First-principles data

AgTl2TaO4 (silver thallium tantalum oxide) (space group #8), in the KTl2TaO4 lattice / LDA / calculated direct band gap: 2.627 eV
Li4RaSb2 (lithium radium antimonide) (space group #166) / HSE06 / calculated direct band gap: 1.518 eV
YAgS2 (space group P-421m) / evGW0@r²SCAN / calculated direct band gap: 2.389 eV
NaSbS (space group P21/m) / HSE12s / calculated direct band gap: 0.163 eV
K2MgTe2 (space group Ibam) / CAM-B3LYP / calculated direct band gap: 5.837 eV
GeK2O4Zn (space group #82), in the K2CdGeO4 lattice / HSE06 / calculated direct band gap: 4.339 eV
KCaScF6 (potassium calcium scandium fluoride) (space group #174) / DD-r²SCANH / calculated direct band gap: 11.89 eV
GeSi2 (space group #119), -1.2% axial strain in the [001] direction / PBE0 / calculated direct band gap: 1.628 eV
GaAlN2 (space group P3m1) / GW (G₀W₀@PBE) / calculated direct band gap: 4.285 eV
SrMg2As2 (strontium magnesium arsenide) (space group #164), +1.5% axial strain in the [0001] direction / GW (G₀W₀@PBEsol) / calculated direct band gap: 2.325 eV
Cd3HgS2Se2 (space group #25), in the HgMg3S2Se2 lattice / HSE06 / calculated direct band gap: 1.397 eV
PtS2Se2Sn (space group #5) / HSE06 / calculated direct band gap: 0.864 eV
Ba2SrB2O6 (space group C2/m) / TASK / calculated direct band gap: 5.557 eV
NaScPb2O6 (sodium scandium lead oxide) (space group #146), +1% biaxial strain parallel to (10-10), zero out-of-plane strain / HSE06 / calculated direct band gap: 1.916 eV
Li2YAlO4 (lithium yttrium aluminum oxide) (space group #121) / GW (G₀W₀@PBEsol) / calculated direct band gap: 7.296 eV
F3HSi (space group #36), P = 6 GPa / SOGGA / calculated direct band gap: 8.075 eV
Nowotny–Juza LiPZn, -2% isotropic strain within the (111) plane / PBEsol / calculated direct band gap: 1.714 eV
Ge5Si (space group P3m1), +1.6% uniaxial strain along [0001] / r²SCAN0 (remark: doubtful: the run may have ended in a false, metastable or unconverged electronic or spin state) / calculated direct band gap: 1.886 eV
GeO (space group #31) / TASK / calculated direct band gap: 2.894 eV
LiYRhSb (lithium yttrium rhodium antimonide) (space group #216) / HSE06 / calculated direct band gap: 1.340 eV
β-Mg2Si, uniaxial [111] strain of +2%, laterally clamped / vdW-DF3-opt2 / calculated direct band gap: 1.685 eV; vs observed: unstrained Mg2Si (antifluorite, Fm-3m): smallest direct gap 2.27 eV (E0 transition at k = 0, tentative assignment, electroreflectance)
KCuCl2 (potassium copper chloride) (space group #166), +1% isotropic strain within the (0001) plane / TASK / calculated direct band gap: 4.867 eV
MgSSc2SeTe2 (space group #1) / HLE17 / calculated direct band gap: 1.877 eV
CdI2-type HfSe2, -0.5% axial strain in the [11-20] direction / HSE06+D3(BJ) / calculated direct band gap: 2.187 eV; vs observed: unstrained HfSe2 (1T, P-3m1): smallest direct gap 2.02 eV (reflectivity)
As2GeTe4 (space group #166), +2.4% biaxial strain parallel to (0001), zero out-of-plane strain / rVV10 / calculated direct band gap: 0.257 eV
ZrSe2 (zirconium selenide) (space group #62) / HSE06 / calculated direct band gap: 0.573 eV; vs observed: ZrSe2 (P-3m1): smallest direct gap 1.61 eV
open-framework Si (Si24) / LDA / calculated direct band gap: 0.497 eV; vs observed: smallest direct gap 1.39 eV (powder, optical absorption edge)
vacancy-ordered double perovskite Cs2SnBr6 (space group Fm-3m) / RS-DDH / calculated direct band gap: 3.490 eV
MnAlGe (manganese aluminum germanide) (space group #107), in the MnAlSi lattice / HSE06 / calculated direct band gap: 2.159 eV
Cl3Mg3P (space group #6) / RS-DDH / calculated direct band gap: 3.996 eV
antifluorite Li2O / WC / calculated direct band gap: 5.378 eV
Mg2Sn2P3As (space group C2), +2.25% biaxial strain in the (001) plane, other dimensions held / HSE06 / calculated direct band gap: 1.625 eV / E_strained − E_unstrained: 10.88 meV/atom / avg. in-plane stress (+ = tension): 2.896 GPa